First-principles data

crystal  symmetry  case  expt.  method  remark  result
LiSbTe2  P-3m1  (10-10) surface, 3.7 Å film  -  r2SCAN  doubtful: it includes the strain energy of another functional's geometry  surface energy 0.43 J/m2
CsF4V  P-62m, #189  -  -  PBEsol  -  net magnetic moment 0.33 μB/atom
Y2ScInN4  I-4m2  neutral N vacancy (next to 2 In, 1 Sc and 3 Y), 32-atom cell  -  r2SCAN  -  mean outward shift of the defect site's first shell of neighbours 0.030 Å; largest shift of a host atom 0.137 Å
Cu2O3Sr  Cmmm, #65  -  -  LDA  -  density of states within about 0.2 eV of the Fermi level 0.311 states/eV per atom
Sb2SeTe2  R3m, #160  -  Sb2SeTe2 (R-3m): volume = 30.32 Å³/atom (302 K, diffraction)  PBE+D3(BJ)  -  volume 29.5 Å³/atom
Al4As3Sb  Cm  (010) surface, 4.1 Å film  -  HSE06@PBE  -  theoretical band gap 2.51 eV
β-CSi(110)  -  7.8 Å film with H-terminated surfaces  bulk CSi (3C, F-43m): smallest direct gap = 5.8 eV (X5v-X1c critical point transition, assigned with band calculation, reflectivity)  GLLB-SC  -  theoretical smallest direct gap 3.675 eV
MgNiO2  R-3m, #166  neutral hydrogen at an interstitial site (H_i), 28-site supercell  -  revTPSS  -  net spin moment of the cell 13 μB; largest spin moment on one atom 1.585 μB
Ge2N4Sn  Imma, #74  -  -  PBEsol  -  lattice constant a 6.011 Å; lattice constant b 6.049 Å; lattice constant c 8.504 Å
Mo3S4Se2  Cm, #8  -  -  r2SCAN  doubtful: it includes the strain energy of another functional's geometry  formation energy -0.90 eV/atom
m-O2Zr  -  -  a = 5.147, b = 5.205, c = 5.319 Å (powder XRD, on the paper's own axes)  PBEsol  -  lattice constant a 5.128 Å; lattice constant b 5.212 Å; lattice constant c 5.295 Å
S4TaW  P-3m1, #164  -  -  r2SCAN+D3(BJ)  -  density of states within about 0.4 eV of the Fermi level 0.316 states/eV per atom